Relaxed structures from a DFT study of Gd on Be's site in BeO (P63mc)

They can include metastable forms and reference structures, such as a clean host or a free molecule. Learned potentials proposed many of the starting structures, and made any amorphous part.

A periodic cell (Be51GdO52, charge +1), relaxed in r2SCAN with forces of up to 0.29 eV/Å left:
104
Lattice="6.7271 6.991 0 -2.6908 9.3213 0 4.0363 2.3303 8.741" pbc="T T T"
Be 2.741 10.882 0.002
Be 1.326 13.163 0
Be 4.008 13.244 0.001
O 1.331 3.871 1.643
O -0.002 6.214 1.64
O 2.695 6.216 1.649
O 5.372 6.231 1.645
O 1.342 8.546 1.639
O 4.052 8.542 1.636
O -1.349 8.566 1.633
O -0.015 10.86 1.642
O 5.401 10.874 1.638
O 4.026 13.22 1.65
O 4.025 3.869 1.653
O 2.707 10.876 1.65
O 6.723 8.545 2.055
Be 2.687 3.099 2.191
Be 1.343 5.45 2.18
Be 4.023 5.424 2.191
Be 0.007 7.764 2.184
Be 2.683 7.769 2.182
Be 1.361 10.089 2.18
Be 4.048 10.099 2.185
Be 2.688 12.43 2.189
Be 5.381 12.445 2.182
Be 4.033 14.769 2.18
Be 5.325 7.742 2.32
Be -1.298 10.064 2.322
Be 6.723 10.159 2.32
O 1.347 5.444 3.813
O 4.034 5.423 3.848
O -0.001 7.763 3.825
O 2.685 7.778 3.819
O 1.35 10.095 3.814
O 4.048 10.093 3.824
O 2.686 12.431 3.846
O 5.382 12.432 3.819
O 4.04 14.769 3.817
O 2.688 3.104 3.851
O 5.341 7.75 3.909
O 8.106 7.739 3.909
O 6.722 10.144 3.909
Be 2.678 6.231 4.342
Be 2.696 10.856 4.338
Be 4.051 13.216 4.338
Be 1.341 3.911 4.378
Be 4.034 3.878 4.374
Be 5.389 6.205 4.376
Be 1.338 8.545 4.359
Be 4.017 8.546 4.393
Be 6.727 8.548 4.38
Be 0.017 10.858 4.377
Be 5.366 10.894 4.393
Be 6.731 13.206 4.358
Be 5.39 15.513 4.394
O 2.671 6.246 5.974
O 5.414 6.223 5.995
O 4.032 8.538 6.027
O 9.415 8.516 5.996
O 1.332 8.555 6.01
O 6.736 8.555 6.027
O 2.693 10.837 5.971
O 5.361 10.885 6.027
O 8.051 10.9 5.997
O 4.074 13.212 5.97
O 6.743 13.21 6.009
O 5.379 15.511 6.029
O 4.038 3.882 6.13
Be 4.035 5.562 6.468
Be 8.058 7.737 6.544
Be 2.671 7.798 6.542
Be 5.397 7.785 6.544
Be 9.313 10.039 6.476
Be 1.341 10.1 6.531
Be 4.041 10.079 6.549
Be 6.704 10.106 6.544
Be 2.804 12.362 6.454
Be 5.415 12.433 6.543
Be 8.082 12.441 6.531
Be 4.039 14.743 6.537
Be 6.729 14.757 6.551
O 4.034 5.839 8.068
O 9.075 9.902 8.075
O 3.048 12.223 8.055
O 6.692 5.388 8.205
O 8.02 7.683 8.204
O 5.416 7.82 8.2
O 2.641 7.856 8.2
O 4.068 10.038 8.198
O 6.662 10.099 8.198
O 5.487 12.427 8.202
O 8.128 12.423 8.201
O 6.729 14.759 8.208
O 8.056 17.143 8.203
Gd 4.044 3.885 8.715
Be 5.43 6.333 8.724
Be 9.311 8.444 8.727
Be 4.049 8.54 8.731
Be 6.723 8.558 8.734
Be 2.776 10.772 8.721
Be 5.373 10.864 8.73
Be 7.945 10.858 8.722
Be 4.181 13.162 8.725
Be 9.383 13.347 8.725

A periodic cell (Be51GdO52, charge -1), relaxed in r2SCAN with forces of up to 0.17 eV/Å left:
104
Lattice="6.7271 6.991 0 -2.6908 9.3213 0 4.0363 2.3303 8.741" pbc="T T T"
Be 1.419 4.041 0.018
Be 5.261 6.086 0.021
Be 3.905 8.519 0.024
Be 5.363 11.04 0.027
O -0.001 6.223 1.643
O -1.358 8.566 1.629
O 1.324 8.56 1.643
O -0.02 10.873 1.638
O 4.025 13.233 1.642
O 1.355 3.901 1.669
O 4.024 3.87 1.652
O 2.698 6.23 1.657
O 5.361 6.204 1.674
O 4.018 8.544 1.669
O 2.689 10.886 1.656
O 5.384 10.909 1.669
O 6.679 8.568 1.92
Be 2.686 3.105 2.201
Be 4.02 5.422 2.21
Be 1.344 5.461 2.196
Be -0.01 7.78 2.184
Be 2.668 7.782 2.189
Be -1.358 10.106 2.241
Be 1.338 10.109 2.18
Be 4.037 10.108 2.177
Be 2.693 12.432 2.179
Be 5.38 12.459 2.19
Be 4.028 14.776 2.186
Be 5.338 7.759 2.272
Be 6.714 10.139 2.261
O 2.69 3.114 3.844
O 4.025 5.426 3.85
O 1.341 5.458 3.818
O -0.004 7.783 3.816
O 2.675 7.796 3.816
O 1.34 10.11 3.815
O 4.052 10.091 3.816
O 2.725 12.417 3.803
O 5.394 12.435 3.811
O 4.035 14.772 3.822
O 5.342 7.75 3.888
O 8.078 7.763 3.869
O 6.712 10.135 3.868
Be 2.702 10.853 4.328
Be 4.071 13.217 4.338
Be 1.324 3.916 4.369
Be 4.077 3.855 4.378
Be 2.664 6.243 4.354
Be 5.369 6.201 4.401
Be 4.02 8.546 4.389
Be 1.326 8.561 4.365
Be 6.715 8.554 4.371
Be -0.005 10.885 4.388
Be 5.373 10.897 4.384
Be 6.734 13.221 4.416
Be 5.383 15.535 4.385
O 2.667 6.331 5.946
O 4.234 3.753 5.974
O 5.391 6.207 6.01
O 4.04 8.539 6.027
O 9.406 8.545 5.998
O 1.316 8.583 6.005
O 6.72 8.553 6.017
O 2.713 10.795 5.953
O 5.351 10.886 6.02
O 7.981 10.868 5.959
O 4.103 13.215 5.956
O 6.682 13.269 5.989
O 5.364 15.55 6.016
Be 2.866 12.325 6.425
Be 2.652 7.819 6.539
Be 5.389 7.755 6.55
Be 8.066 7.768 6.548
Be 1.319 10.129 6.527
Be 4.042 10.073 6.545
Be 6.689 10.112 6.535
Be 5.458 12.462 6.528
Be 4.026 14.749 6.527
Be 6.719 14.74 6.535
Be 3.882 5.486 6.553
Be 9.317 10.222 6.551
Be 8.573 12.163 6.765
O 3.066 12.211 8.037
O 6.685 5.387 8.203
O 4.085 5.979 8.162
O 8.002 7.65 8.213
O 2.626 7.882 8.201
O 5.448 7.869 8.207
O 8.979 9.801 8.16
O 4.062 10.037 8.2
O 6.637 10.13 8.198
O 5.484 12.439 8.203
O 6.723 14.77 8.211
O 8.045 17.152 8.203
O 8.112 12.444 8.305
Gd 3.97 3.929 8.465
Be 4.052 8.543 8.73
Be 6.744 8.587 8.735
Be 2.761 10.803 8.715
Be 5.355 10.888 8.728
Be 4.148 13.157 8.716
Be 6.77 13.221 8.734
Be 5.349 15.474 8.734
Be 8.038 15.59 8.732

A periodic cell (Be51GdO52, charge -3), relaxed in r2SCAN with forces of up to 0.55 eV/Å left:
104
Lattice="6.7271 6.991 0 -2.6908 9.3213 0 4.0363 2.3303 8.741" pbc="T T T"
Be 3.954 8.524 0
Be 1.412 4.063 0.071
Be 5.327 11.079 0.072
O -1.353 8.548 1.643
O 1.341 8.558 1.645
O 0.001 10.856 1.647
O 2.698 10.878 1.634
O 4.026 13.243 1.636
O 1.364 3.938 1.701
O 4.031 3.875 1.651
O 0.006 6.222 1.65
O 2.713 6.245 1.663
O 5.367 6.221 1.66
O 4.033 8.559 1.656
O 5.355 10.932 1.704
O 6.723 8.608 1.901
Be 2.679 3.099 2.175
Be 4.035 5.427 2.214
Be 1.359 5.479 2.215
Be -0.003 7.783 2.19
Be 2.694 7.792 2.193
Be 5.383 7.796 2.22
Be -1.36 10.115 2.224
Be 1.35 10.108 2.184
Be 4.036 10.116 2.193
Be 6.721 10.15 2.247
Be 2.698 12.429 2.159
Be 5.378 12.472 2.204
Be 4.027 14.785 2.19
O 2.639 3.087 3.774
O 1.357 5.478 3.83
O 0.006 7.787 3.808
O 2.694 7.801 3.818
O 8.068 7.759 3.846
O 1.347 10.109 3.814
O 4.048 10.101 3.825
O 2.737 12.41 3.757
O 5.393 12.454 3.814
O 4.027 14.775 3.813
O 4.033 5.408 3.857
O 5.355 7.777 3.851
O 6.708 10.153 3.869
Be 4.05 13.227 4.344
Be 4.035 3.778 4.354
Be 1.335 3.923 4.357
Be 2.696 6.243 4.392
Be 5.38 6.228 4.394
Be 1.332 8.559 4.375
Be 4.037 8.559 4.393
Be 6.729 8.565 4.365
Be -0.017 10.867 4.392
Be 2.694 10.872 4.38
Be 5.374 10.912 4.388
Be 6.736 13.235 4.424
Be 5.371 15.534 4.433
O 4.04 3.295 5.79
O 8.034 10.883 5.942
O 4.062 13.17 5.926
O 2.696 6.38 5.965
O 5.401 6.365 5.97
O 9.346 8.438 5.991
O 1.329 8.572 5.999
O 4.061 8.563 6.028
O 6.739 8.599 6.011
O 2.748 10.732 5.981
O 5.377 10.897 6.02
O 6.654 13.275 5.975
O 5.42 15.559 5.989
Be 2.617 3.089 6.471
Be 8.042 7.692 6.535
Be 2.655 7.842 6.548
Be 1.32 10.12 6.505
Be 6.734 10.149 6.536
Be 2.762 12.405 6.465
Be 5.426 12.487 6.516
Be 6.673 14.753 6.506
Be 5.426 7.828 6.551
Be 4.061 10.087 6.562
Be 6.058 5.107 6.737
Be 4.05 5.674 6.706
Be 8.772 12.119 6.744
O 8.985 9.812 8.101
O 3.114 12.13 8.08
O 8.007 7.649 8.221
O 2.594 7.928 8.207
O 5.486 7.891 8.21
O 4.086 10.009 8.219
O 6.657 10.149 8.204
O 5.493 12.444 8.199
O 6.717 14.766 8.209
O 8.039 17.154 8.197
O 6.659 5.383 8.287
O 4.037 6.118 8.313
O 8.157 12.435 8.275
Gd 4.039 3.969 8.353
Be 4.061 8.517 8.728
Be 9.308 8.453 8.735
Be 6.774 8.602 8.729
Be 2.763 10.777 8.728
Be 5.362 10.889 8.72
Be 4.135 13.134 8.736
Be 6.79 13.21 8.692
Be 5.335 15.468 8.708
Be 8.011 15.612 8.72

A periodic cell (Be51GdO52, charge -2, atomic moments summing to 0.7 μB), relaxed in r2SCAN with forces of up to 0.46 eV/Å left:
104
Lattice="6.7271 6.991 0 -2.6908 9.3213 0 4.0363 2.3303 8.741" pbc="T T T"
Be 5.273 6.129 0.012
Be 3.94 8.52 0.012
Be 1.413 4.063 0.057
Be 5.331 11.078 0.067
O 0.001 6.223 1.649
O -1.357 8.556 1.634
O 1.332 8.556 1.644
O -0.008 10.864 1.631
O 2.694 10.877 1.638
O 4.022 13.239 1.64
O 1.367 3.924 1.689
O 4.026 3.87 1.655
O 2.706 6.239 1.664
O 5.36 6.21 1.669
O 4.025 8.552 1.662
O 5.363 10.925 1.694
O 6.708 8.593 1.906
Be 2.68 3.098 2.189
Be 4.025 5.425 2.218
Be 1.352 5.471 2.209
Be -0.01 7.782 2.184
Be 2.685 7.787 2.192
Be 5.375 7.781 2.225
Be -1.367 10.115 2.216
Be 1.342 10.105 2.172
Be 4.039 10.107 2.185
Be 6.721 10.138 2.242
Be 2.697 12.425 2.164
Be 5.378 12.465 2.201
Be 4.021 14.782 2.184
O 2.661 3.087 3.804
O 1.346 5.469 3.829
O -0.013 7.787 3.817
O 2.679 7.797 3.82
O 1.34 10.103 3.806
O 4.051 10.087 3.82
O 2.733 12.399 3.771
O 5.387 12.444 3.818
O 4.022 14.767 3.821
O 4.021 5.403 3.863
O 8.07 7.749 3.855
O 5.348 7.752 3.87
O 6.712 10.14 3.869
Be 2.698 10.846 4.344
Be 4.047 13.211 4.338
Be 4.053 3.791 4.381
Be 1.332 3.915 4.362
Be 2.677 6.241 4.383
Be 5.355 6.203 4.398
Be 4.03 8.544 4.387
Be 1.323 8.557 4.366
Be 6.719 8.556 4.36
Be -0.015 10.865 4.383
Be 5.375 10.898 4.38
Be 6.73 13.224 4.419
Be 5.363 15.531 4.393
O 4.135 3.422 5.871
O 8.025 10.873 5.947
O 4.062 13.196 5.947
O 5.383 6.259 6.011
O 2.666 6.388 5.963
O 4.053 8.54 6.029
O 9.364 8.461 5.987
O 1.295 8.577 6.001
O 6.727 8.57 6.013
O 2.748 10.721 5.96
O 5.369 10.886 6.017
O 6.647 13.276 5.978
O 5.322 15.523 6.026
Be 2.828 12.285 6.422
Be 2.634 3.134 6.499
Be 1.314 10.12 6.515
Be 6.726 10.134 6.54
Be 5.439 12.459 6.526
Be 6.696 14.735 6.531
Be 8.045 7.739 6.554
Be 2.636 7.85 6.551
Be 5.406 7.795 6.559
Be 4.068 10.061 6.56
Be 3.957 14.716 6.551
Be 3.957 5.708 6.7
Be 8.715 12.127 6.751
O 3.102 12.165 8.025
O 8.975 9.813 8.121
O 6.671 5.39 8.225
O 8.01 7.649 8.219
O 2.59 7.928 8.205
O 5.482 7.893 8.208
O 4.073 10.022 8.212
O 6.647 10.146 8.202
O 5.489 12.442 8.199
O 6.712 14.768 8.209
O 8.039 17.161 8.193
O 4.046 6.116 8.274
O 8.145 12.438 8.284
Gd 4.032 3.967 8.353
Be 4.055 8.526 8.73
Be 6.769 8.604 8.735
Be 2.757 10.799 8.717
Be 5.358 10.886 8.723
Be 4.134 13.146 8.714
Be 6.785 13.208 8.708
Be 5.343 15.477 8.739
Be 8.013 15.616 8.729

A periodic cell (Be51GdO52, atomic moments summing to 0.7 μB), relaxed in r2SCAN with forces of up to 0.34 eV/Å left:
104
Lattice="6.7271 6.991 0 -2.6908 9.3213 0 4.0363 2.3303 8.741" pbc="T T T"
Be 2.76 10.885 0.004
Be 1.318 13.158 0.003
Be 4.006 13.25 0.01
O 1.35 3.884 1.647
O 0.001 6.209 1.645
O 5.364 6.214 1.648
O -1.341 8.544 1.641
O 1.337 8.548 1.646
O 4.042 8.545 1.644
O 5.388 10.885 1.643
O 4.028 3.868 1.656
O 2.696 6.221 1.652
O -0.003 10.864 1.653
O 2.709 10.879 1.655
O 4.025 13.216 1.657
O 6.727 8.487 2.043
Be 2.685 3.1 2.193
Be 1.345 5.44 2.179
Be 4.024 5.424 2.191
Be 0.004 7.759 2.185
Be 2.684 7.773 2.183
Be 1.357 10.094 2.184
Be 4.053 10.1 2.184
Be 6.727 10.09 2.227
Be 2.689 12.43 2.195
Be 5.383 12.435 2.185
Be 4.033 14.767 2.178
Be 5.347 7.737 2.294
Be -1.317 10.058 2.298
O 1.344 5.445 3.814
O 4.031 5.428 3.842
O 0.002 7.761 3.831
O 2.681 7.781 3.822
O 1.354 10.096 3.819
O 4.046 10.095 3.827
O 2.685 12.432 3.848
O 5.384 12.434 3.824
O 4.042 14.766 3.817
O 2.691 3.104 3.851
O 5.334 7.748 3.905
O 8.113 7.735 3.909
O 6.723 10.135 3.878
Be 2.675 6.23 4.34
Be 2.697 10.861 4.347
Be 4.048 13.214 4.347
Be 1.335 3.901 4.366
Be 4.031 3.886 4.396
Be 5.389 6.206 4.37
Be 1.339 8.55 4.368
Be 4.018 8.546 4.391
Be 6.728 8.548 4.355
Be 0.017 10.861 4.378
Be 5.378 10.886 4.378
Be 6.732 13.205 4.362
Be 5.389 15.514 4.394
O 5.425 6.23 5.984
O 2.658 6.256 5.963
O 4.031 8.539 6.028
O 9.412 8.513 5.997
O 1.331 8.562 6.016
O 6.735 8.557 6.018
O 2.696 10.837 5.977
O 5.365 10.885 6.021
O 8.048 10.9 5.989
O 4.073 13.211 5.973
O 6.741 13.213 6.01
O 5.382 15.511 6.031
O 4.037 3.913 6.094
Be 4.035 5.584 6.473
Be 8.055 7.742 6.547
Be 5.398 7.784 6.549
Be 9.32 10.028 6.508
Be 6.707 10.107 6.546
Be 2.792 12.353 6.496
Be 5.413 12.434 6.55
Be 8.085 12.438 6.533
Be 4.036 14.741 6.542
Be 2.669 7.798 6.554
Be 1.34 10.122 6.556
Be 4.042 10.081 6.554
Be 6.732 14.76 6.557
O 4.036 5.904 8.029
O 8.985 9.89 8.085
O 3.132 12.217 8.075
O 6.692 5.39 8.206
O 8.014 7.67 8.205
O 5.43 7.832 8.202
O 2.629 7.866 8.206
O 4.065 10.024 8.2
O 6.631 10.109 8.2
O 5.516 12.435 8.206
O 8.136 12.424 8.199
O 6.729 14.762 8.213
O 8.051 17.142 8.22
Gd 4.046 3.872 8.62
Be 5.403 6.323 8.729
Be 4.049 8.529 8.732
Be 9.302 8.46 8.729
Be 6.727 8.567 8.734
Be 2.778 10.789 8.725
Be 5.356 10.873 8.733
Be 7.929 10.86 8.733
Be 4.194 13.167 8.739
Be 9.411 13.335 8.73

A periodic cell (Be51GdO52, charge -5), relaxed in r2SCAN with forces of up to 0.37 eV/Å left:
104
Lattice="6.7271 6.991 0 -2.6908 9.3213 0 4.0363 2.3303 8.741" pbc="T T T"
Be 1.38 4.034 0.003
Be 5.351 11.038 0.021
Be 5.259 6.117 0.091
Be -1.247 8.448 0.076
Be 3.895 8.536 0.09
Be 0.153 10.808 0.05
O 1.315 3.925 1.628
O 4.013 3.88 1.615
O 0.014 6.218 1.641
O 2.698 6.253 1.645
O 2.709 10.863 1.589
O 4.08 13.236 1.579
O -1.339 8.52 1.73
O 1.328 8.569 1.658
O 0.028 10.874 1.688
O 5.371 10.905 1.671
O 5.379 6.164 1.755
O 3.986 8.592 1.755
O 6.721 8.532 2.002
Be 2.755 12.419 2.024
Be 2.628 3.098 2.108
Be 1.346 5.467 2.187
Be 4.02 5.451 2.173
Be 0.008 7.777 2.224
Be 2.67 7.805 2.227
Be 1.367 10.126 2.217
Be 5.393 12.45 2.185
Be 4.046 14.751 2.224
Be 5.348 7.764 2.265
Be -1.331 10.086 2.284
Be 4.019 10.131 2.254
Be 6.701 10.11 2.255
O 2.859 12.454 3.544
O 2.541 3.126 3.658
O 4.014 5.44 3.792
O 1.346 5.482 3.797
O 0.011 7.787 3.821
O 2.677 7.797 3.834
O 1.332 10.145 3.831
O 4.058 10.11 3.847
O 5.416 12.447 3.794
O 4.049 14.773 3.842
O 5.337 7.763 3.891
O 8.083 7.765 3.893
O 6.681 10.146 3.862
Be 4.043 3.84 3.95
Be 4.064 13.21 4.324
Be 1.299 3.927 4.359
Be 2.673 6.239 4.389
Be 5.385 6.215 4.395
Be 1.335 8.591 4.445
Be 4.01 8.593 4.407
Be 6.72 8.562 4.379
Be -0.012 10.929 4.426
Be 5.34 10.899 4.4
Be 6.733 13.234 4.428
Be 2.462 11.129 4.534
Be 5.391 15.542 4.463
O 1.491 12.483 5.216
O 7.954 10.903 5.909
O 4.042 13.127 5.907
O 2.715 6.284 5.953
O 5.406 6.303 5.965
O 1.339 8.449 5.986
O 4.052 8.536 6.036
O 9.341 8.54 6.011
O 6.719 8.582 6.022
O 5.356 10.875 6.028
O 6.603 13.272 5.965
O 5.45 15.595 6.009
O 2.75 10.739 6.051
Be 3.128 3.2 6.352
Be 2.491 12.517 6.434
Be 8.09 7.745 6.536
Be 2.637 7.789 6.52
Be 5.41 7.785 6.535
Be 6.737 10.151 6.532
Be 5.389 12.466 6.504
Be 6.717 14.764 6.479
Be 4.053 5.461 6.63
Be 4.028 10.078 6.567
Be 6.066 5.023 6.714
Be 8.779 11.969 6.706
Be 1.336 10.811 6.831
O 4.035 6.024 8.185
O 8.015 7.65 8.218
O 2.619 7.888 8.197
O 5.479 7.868 8.207
O 4.072 9.988 8.233
O 6.617 10.158 8.206
O 5.521 12.448 8.187
O 6.733 14.76 8.208
O 6.659 5.367 8.262
O 8.181 12.401 8.252
O 8.041 17.164 8.322
O 3.181 12.142 8.363
Gd 4.032 3.89 8.463
O 8.921 9.829 8.505
Be 6.822 13.194 8.648
Be 5.335 15.465 8.65
Be 4.06 8.51 8.713
Be 6.782 8.617 8.706
Be 5.326 10.903 8.713
Be 8.045 15.613 8.672

A periodic cell (Be51GdO52, charge -4, atomic moments summing to 0.8 μB), relaxed in r2SCAN with forces of up to 0.29 eV/Å left:
104
Lattice="6.7271 6.991 0 -2.6908 9.3213 0 4.0363 2.3303 8.741" pbc="T T T"
Be 1.388 4.058 0.021
Be 5.271 6.123 0.019
Be -1.268 8.454 0.015
Be 3.921 8.521 0.048
Be 0.12 10.798 0.017
Be 5.345 11.064 0.041
O 1.33 3.932 1.648
O 4.025 3.877 1.623
O 0.009 6.222 1.644
O 2.702 6.252 1.646
O 2.704 10.866 1.607
O 4.053 13.237 1.61
O 5.381 6.198 1.699
O -1.348 8.531 1.69
O 1.334 8.563 1.65
O 4.015 8.573 1.712
O 0.012 10.857 1.661
O 5.366 10.914 1.688
O 6.725 8.548 2.016
Be 2.645 3.094 2.112
Be 2.728 12.42 2.086
Be 4.031 5.447 2.172
Be 1.351 5.469 2.195
Be 0 7.781 2.205
Be 2.68 7.797 2.208
Be 1.356 10.117 2.192
Be 4.03 10.122 2.214
Be 5.388 12.46 2.196
Be 4.036 14.768 2.209
Be 5.365 7.769 2.267
Be -1.336 10.09 2.278
Be 6.715 10.123 2.261
O 2.801 12.417 3.639
O 2.573 3.098 3.67
O 4.022 5.443 3.79
O 1.35 5.475 3.811
O 0.017 7.79 3.82
O 2.679 7.806 3.83
O 1.353 10.131 3.819
O 4.041 10.116 3.842
O 5.405 12.455 3.805
O 4.037 14.777 3.83
O 5.336 7.77 3.888
O 8.097 7.761 3.891
O 6.694 10.158 3.877
Be 4.036 3.816 4.072
Be 4.047 13.22 4.34
Be 1.333 3.919 4.357
Be 2.683 6.238 4.384
Be 5.377 6.216 4.398
Be 1.333 8.584 4.397
Be 4.023 8.571 4.407
Be 6.733 8.562 4.37
Be 0.013 10.93 4.42
Be 2.668 10.941 4.409
Be 5.367 10.915 4.398
Be 6.737 13.235 4.425
Be 5.383 15.543 4.455
O 4.062 3.313 5.416
O 8.048 10.866 5.934
O 4.038 13.15 5.918
O 2.686 6.339 5.953
O 5.395 6.324 5.967
O 9.376 8.494 6.023
O 1.339 8.581 6.014
O 4.051 8.562 6.033
O 6.734 8.59 6.015
O 2.734 10.762 6.004
O 5.377 10.894 6.022
O 6.632 13.283 5.97
O 5.445 15.587 6.003
Be 2.885 3.221 6.425
Be 2.532 12.557 6.449
Be 8.075 7.732 6.535
Be 2.658 7.812 6.539
Be 5.416 7.802 6.537
Be 6.756 10.149 6.532
Be 5.395 12.487 6.507
Be 6.683 14.761 6.503
Be 4.039 10.109 6.562
Be 1.333 10.183 6.554
Be 6.06 5.063 6.734
Be 4.05 5.491 6.667
Be 8.773 12.061 6.743
O 4.033 6.086 8.22
O 8.01 7.649 8.216
O 2.603 7.912 8.202
O 5.483 7.888 8.202
O 4.076 10.002 8.22
O 6.631 10.159 8.203
O 3.137 12.143 8.236
O 5.504 12.45 8.188
O 6.725 14.762 8.205
O 8.042 17.142 8.237
O 6.661 5.379 8.273
O 8.948 9.827 8.311
O 8.164 12.425 8.27
Gd 4.029 3.949 8.471
Be 4.062 8.521 8.715
Be 6.778 8.613 8.709
Be 5.341 10.9 8.711
Be 6.802 13.2 8.668
Be 5.332 15.469 8.675
Be 8.028 15.61 8.711

A periodic cell (Be111GdO112, charge +1), relaxed in r2SCAN:
224
Lattice="-1.3454 11.6517 -4.3705 -9.4179 6.991 4.3705 9.4179 -2.3303 8.741" pbc="T T T"
O -1.344 8.56 -2.723
O -2.69 10.894 -2.725
O 0.004 10.893 -2.725
O -4.017 13.194 -2.723
Be -1.343 10.104 -2.179
Be -2.741 12.397 -2.035
O 0.003 3.514 -0.669
O -1.383 5.536 -0.537
O -2.697 7.797 -0.535
O 0.002 7.799 -0.535
O -4.037 10.099 -0.532
O -1.345 10.114 -0.528
O 1.349 10.101 -0.533
O -5.378 12.425 -0.532
O -6.703 14.737 -0.535
O -2.727 12.406 -0.439
Gd 0.004 1.556 -0.015
Be -1.386 4.033 -0.012
Be -2.713 6.262 0.006
Be 0.003 6.265 -0.001
Be -4.035 8.553 0
Be -1.345 8.56 0.004
Be 1.354 8.555 0.004
Be -5.375 10.877 0.003
Be -2.697 10.858 0.045
Be 0.009 10.857 0.044
Be -6.718 13.2 -0.001
Be -4.052 13.206 0.045
Be -1.342 13.203 0.035
Be -8.041 15.49 0.005
Be -5.366 15.526 0.002
Be -9.309 17.753 -0.013
O -1.325 3.878 1.648
O 1.331 3.876 1.649
O -4.016 8.548 1.649
O -6.682 8.556 1.615
O -8.039 10.907 1.614
O 2.674 10.879 1.648
O -6.713 13.218 1.648
O -4.019 3.876 1.651
O -5.368 6.208 1.655
O -2.685 6.219 1.657
O 0.004 6.219 1.652
O 2.694 6.215 1.66
O -1.338 8.547 1.654
O 1.348 8.546 1.656
O 4.033 8.544 1.656
O -5.372 10.879 1.657
O -2.688 10.865 1.679
O -0.004 10.865 1.678
O -9.417 13.216 1.652
O -4.04 13.21 1.678
O -1.344 13.204 1.675
O -8.065 15.534 1.656
O -5.375 15.54 1.651
O 0.003 1.554 2.062
Be -2.682 3.104 2.194
Be 2.688 3.101 2.195
Be -4.02 5.433 2.189
Be 4.03 5.424 2.191
Be -1.34 5.455 2.197
Be 1.348 5.453 2.197
Be -5.337 7.763 2.176
Be -2.675 7.773 2.193
Be 0.004 7.774 2.192
Be 2.685 7.767 2.193
Be -6.715 10.105 2.164
Be -4.031 10.097 2.198
Be -1.345 10.093 2.209
Be 1.337 10.095 2.199
Be 3.998 10.097 2.177
Be -5.379 12.432 2.197
Be -2.689 12.426 2.202
Be 0.002 12.426 2.201
Be -8.054 12.468 2.176
Be -9.415 14.772 2.187
Be -6.714 14.767 2.19
Be -4.04 14.761 2.202
Be -8.055 17.082 2.192
Be 1.401 0.745 2.336
Be 0.003 3.168 2.338
O -7.719 7.565 3.701
O 6.381 9.897 3.703
O 4.043 0.78 3.84
O -2.674 3.099 3.845
O 2.683 3.096 3.847
O 5.381 3.107 3.838
O -6.66 5.353 3.833
O -4.006 5.423 3.838
O -1.337 5.438 3.844
O 1.346 5.434 3.845
O 4.02 5.409 3.84
O 5.323 7.683 3.832
O -5.275 7.756 3.833
O -2.659 7.768 3.843
O 0.004 7.764 3.844
O 2.671 7.755 3.842
O -6.753 10.082 3.833
O -4.037 10.099 3.846
O 1.319 10.095 3.847
O 3.936 10.087 3.833
O -5.382 12.425 3.845
O -2.689 12.426 3.848
O 0.003 12.427 3.847
O -8.029 12.526 3.834
O -6.711 14.785 3.84
O -4.041 14.756 3.842
O 1.387 0.753 3.931
O 0.003 3.15 3.935
O -1.35 10.096 3.853
Be 4.036 -0.773 4.372
Be 2.713 1.553 4.415
Be 5.385 1.558 4.371
Be -1.353 3.9 4.418
Be 1.361 3.898 4.418
Be 4.032 3.87 4.376
Be -5.336 6.19 4.367
Be -2.673 6.216 4.377
Be 0.005 6.216 4.382
Be 2.686 6.206 4.377
Be 5.357 6.167 4.375
Be 6.625 8.432 4.357
Be -6.574 8.509 4.358
Be -3.981 8.546 4.379
Be -1.33 8.544 4.381
Be 1.336 8.541 4.379
Be 4 8.522 4.367
Be 5.235 10.841 4.359
Be -5.376 10.876 4.377
Be -2.691 10.876 4.38
Be -0.012 10.875 4.379
Be 2.642 10.874 4.379
Be -8.026 11.024 4.36
Be -4.034 13.198 4.374
Be -1.343 13.199 4.375
Be 1.349 13.201 4.373
Be -6.698 13.251 4.38
Be -5.375 15.548 4.373
Be -2.689 15.515 4.352
O 6.689 -0.763 5.986
O 2.7 1.558 6.049
O 5.38 1.558 6.026
O 4.039 3.882 6.026
O 6.719 3.902 6.016
O -5.374 6.214 6.019
O -2.682 6.216 6.029
O 0.004 6.214 6.036
O 2.691 6.212 6.03
O 5.379 6.214 6.024
O -6.74 8.532 6.017
O -4.029 8.545 6.027
O -1.336 8.544 6.032
O 1.344 8.543 6.031
O 4.037 8.543 6.017
O -5.394 10.862 6.023
O -2.694 10.871 6.027
O -0.001 10.874 6.027
O 2.692 10.87 6.027
O -4.044 13.185 6.02
O -1.343 13.197 6.029
O 1.359 13.186 6.02
O -2.699 15.494 5.988
O -1.351 3.893 6.054
O 1.358 3.891 6.054
Be 6.722 0.785 6.534
Be 8.058 3.147 6.545
Be -4.058 14.725 6.547
Be -1.342 14.746 6.534
Be 4.038 0.777 6.566
Be 0.003 3.106 6.565
Be 2.702 3.108 6.573
Be 5.382 3.113 6.556
Be -4.027 5.437 6.555
Be -1.34 5.444 6.574
Be 1.347 5.442 6.574
Be 4.037 5.432 6.557
Be 6.724 5.45 6.556
Be -5.363 7.762 6.564
Be -2.684 7.77 6.556
Be 0.003 7.765 6.566
Be 2.691 7.766 6.552
Be 5.37 7.76 6.562
Be -4.035 10.096 6.561
Be -1.345 10.101 6.555
Be 1.342 10.099 6.558
Be 4.026 10.089 6.563
Be -2.692 12.421 6.556
Be 0.005 12.422 6.557
Be 2.702 12.417 6.558
O 4.042 0.775 8.214
O 6.758 0.763 8.204
O 0.004 3.099 8.205
O 2.702 3.103 8.213
O 5.386 3.108 8.21
O -4.036 5.442 8.201
O -1.337 5.444 8.237
O 1.344 5.443 8.237
O 4.044 5.433 8.203
O -2.692 7.775 8.198
O 0.004 7.764 8.232
O 2.702 7.773 8.196
O -1.345 10.107 8.202
O 1.347 10.105 8.203
O -2.689 12.429 8.208
O 0.004 12.428 8.21
O -1.342 14.789 8.204
Be 5.38 1.557 8.744
Be 1.352 3.863 8.723
Be 4.041 3.882 8.743
Be -2.705 6.228 8.72
Be 2.713 6.223 8.72
Be -1.358 8.56 8.718
Be 1.365 8.558 8.719
Be -2.692 10.878 8.737
Be 0 10.876 8.738
Be -1.343 13.198 8.74
Be 0.004 6.217 8.76
O 1.361 3.842 10.358
O -1.372 8.578 10.355
O 0.003 6.216 10.52
Be -1.459 5.371 10.839
Be 1.465 5.37 10.838
Be 0.003 7.904 10.838
Be 2.72 3.072 10.917
